DFT results

We ran r2SCAN on Mg2Ti3Pt23 (R-3m) and found that its volume per atom is 15.1 A^3/atom.

We ran HSE06 on VBaO3 (P4/mbm) and found that its volume per atom is 12.3 A^3/atom.

We ran r2SCAN on HgTi (P4/nmm) and found that its volume per atom is 19.1 A^3/atom. When HgTi (P4/mmm) is measured, the volume is 18.29 Å³/atom (diffraction).

When CsKHf4Sb4ON (P4/mmm) is calculated with r2SCAN, the volume per atom is 27.4 A^3/atom.

We ran optB86b-vdW on PbBi5O19N4F (P1) and found that its volume per atom is 12.9 A^3/atom.

We ran r2SCAN+rVV10 on palladium disulfide (C2/c) and found that its volume per atom is 17.9 A^3/atom. Measurements on PdS2 (Pbca) find a volume of 18.99 Å³/atom (diffraction).

When germanium(II) selenide (Pmn21) is calculated with r2SCAN+D4, the volume per atom is 23.8 A^3/atom. As measured, GeSe (Pnma) has a volume of 22.57 Å³/atom (diffraction).

We ran HSEsol on ZnSn3O7 (P-1) and found that its volume per atom is 11.6 A^3/atom.